Li3CoFeS4 in P1 by the RPA on formation and cohesion (on r2SCAN's orbitals) (remark: from ferromagnetic hcp Co) → RPA-calculated E_form -0.95 eV atom⁻¹
TiRuS3 in R-3 by r2SCAN+rVV10 → volume 16 Å³ per atom
CoPd2CuGe2 in C2/m by DFT-r2SCAN → maximum local moment m_max 1.55 μ_B, μ_0M_s 0.00 T, magnitude of the spin polarisation P at the Fermi energy 0.00 %, energy by which FM order is favored over the best competing order -27 meV per magnetic atom
hexagonal MnNiGa(10-13) slab by DFT-r2SCAN → WF 4.3 eV
Ga2TaO3 in Cmcm by DFT-r2SCAN → volume 16 Å³ per atom
hexagonal Y(OH)3 by r2SCAN+rVV10 → modulus of rigidity 36 GPa, Young's modulus 95 GPa
CsEu2F7 in Cmmm by r2SCAN+rVV10 → ρ 5.09 g/cc, E_hull (compound itself excluded from the hull) 71 meV/atom, cohesive energy 4.97 eV atom⁻¹
BaAg2MnO6 in P4/nmm by DFT-r2SCAN → ρ 5.89 g/cc, E_hull (compound itself excluded from the hull) 159 meV/atom, cohesive energy 4.03 eV atom⁻¹, DOS at the Fermi level 0.37 per eV per atom
BiCrGeO5 in Pbam by r2SCAN+U → volume 12 Å³ per atom
Th2O2S in P-3m1 by DFT-r2SCAN → modulus of rigidity 73 GPa, Young's modulus 184 GPa
Ru3O8 in R3 by DFT-r2SCAN (remark: the magnetic order is undecided) → total magnetic moment per atom 0.0 μ_B/atom
CdBr2 in Pa-3 by r2SCAN+rVV10 → total magnetic moment per atom 0.0 μ_B/atom
Ta3CoB4 in Pmmm by DFT-r2SCAN → E_form -0.7 eV atom⁻¹
Lu2Zn2O5 in C2/m by DFT-r2SCAN → calculated direct band gap 2.73 eV
NbVN2 in P6_3/mmc, j: 0.32, double counting: fixed, bands: pbesol, kelvin: 600 by PBEsol+DMFT at 600 K with J = 0.32 eV and a fixed double counting, paramagnetic → DMFT gap in the paramagnetic phase 0.0 eV, mass enhancement m*/m from DFT+DMFT 1.44, DMFT Sommerfeld coefficient per mole of formula units 7.5 mJ/(mol K²), maximum persistent local magnetic moment along one axis in the paramagnetic state (DMFT) 0.40 μ_B, largest DMFT instantaneous on-site magnetic moment (z component) 1.69 μ_B
rutile-type RuO2 by DFT-r2SCAN → ρ 7.03 g/cc, E_hull (compound itself excluded from the hull) -208 meV/atom, cohesive energy 5.19 eV atom⁻¹, DOS at the Fermi level 0.38 per eV per atom [experimental value: density = 7.05 g/cm³, cohesive energy = 5.02 eV per atom (heats of formation)]
Sc3WO6 in R-3 by r2SCAN+U → modulus of rigidity 74 GPa, Young's modulus 197 GPa
K9Co7O16 in C2 by r2SCAN+U → E_form -1.4 eV atom⁻¹
Bi2S3 in P2_1/m, spin-paired calculation by r2SCAN+rVV10 → volume 26 Å³ per atom [experimental value: Bi2S3 (Pnma): volume = 25.35 Å³/atom (diffraction)]
Cu3ZnO4 in Pm by DFT-r2SCAN → E_form -0.9 eV atom⁻¹
AlBO3 in C2/c by DFT-r2SCAN → ρ 3.73 g/cc, E_hull (compound itself excluded from the hull) 48 meV/atom, cohesive energy 6.57 eV atom⁻¹
Sr5O3 in Cmcm by DFT-r2SCAN → E_form -2.2 eV atom⁻¹
Be4BO4N in Cmc2_1 by DFT-r2SCAN → E_form -2.6 eV atom⁻¹
ZnPdGa2Te5 in Pnc2 by r2SCAN+rVV10 → E_form -0.4 eV atom⁻¹
Sr3Er2Ru12O36 in Pm by DFT-r2SCAN → ρ 6.14 g/cc, E_hull (compound itself excluded from the hull) 108 meV/atom
SrInRhO4 in Pmn2_1 by DFT-r2SCAN → volume 12 Å³ per atom
Be4N2Se in Fd-3m by DFT-HSE06 → calculated direct band gap 3.91 eV
C6H2O2N4Se9S2 in C2 by G₀W₀@r2SCAN → calculated difference between the direct and fundamental G0W0 band gaps without excitonic effects 0.10 eV
LiBa4MnW2O12 in P3m1 by r2SCAN+U → incompressibility 94 GPa
ThC in C2/m by DFT-r2SCAN → ρ 10.13 g/cc, E_hull (compound itself excluded from the hull) -9 meV/atom, cohesive energy 7.21 eV atom⁻¹, DOS at the Fermi level 0.35 per eV per atom [experimental value: ThC (NaCl type, Fm-3m): density = 10.67 g/cm³ (x-ray); ThC (cubic, Fm-3m): cohesive energy = 7.35 eV per atom (atomization energy from thermochemical data at 298 K)]
Rb2PdCr2Te4 in Fmmm by HSEsol → calculated Eg 1.3 eV
MgZrSe3 in I4_1/amd by r2SCAN+rVV10 → volume 26 Å³ per atom